AlCu₂Pt (R3m) by PET-OMat-S (machine-learned potential) => average volume per atom 13.4 A^3/atom
Al3PAsSb (P3m1) by DFT-PBE => average volume per atom 24.7 A^3/atom
GaBSb₂ (P4̄m2), 4 GPa by PET-OMat-S (machine-learned potential) => average volume per atom 22.6 A^3/atom
HfMoN2F2 (P-4m2) by SevenNet-l3i5 (machine-learned potential) => average volume per atom 12.2 A^3/atom
Ni2InBi (P4mm) by DFT-PBEsol => average volume per atom 17.3 A^3/atom
cubic perovskite ZrSrO₃ by AM05 => average volume per atom 14.2 A^3/atom; vs experiment: ZrSrO3 (Pnma): volume = 13.79 Å³/atom (diffraction)
Ge₄SSe₃ (Pm) by vdW-DF-cx => average volume per atom 22.5 A^3/atom
Ag₃Ni (P4/mmm), -1% strain applied along the [110] axis by MACE-MPA-0 (machine-learned potential) => average volume per atom 16.2 A^3/atom
TaZr₃C₄ (Pm3̄m) by DFT-PBEsol => average volume per atom 12.2 A^3/atom
ZnGaInO₄ (R3m), -0.75% isotropic strain within the (0001) plane by PBE+D3(BJ) => average volume per atom 12.0 A^3/atom
rutile GeO₂ by DFT-r2SCAN => average volume per atom 9.3 A^3/atom; vs experiment: volume = 9.26 Å³/atom (diffraction)
MoW₅N₆ (P6̄m2) by PET-OMat-S (machine-learned potential) => average volume per atom 10.3 A^3/atom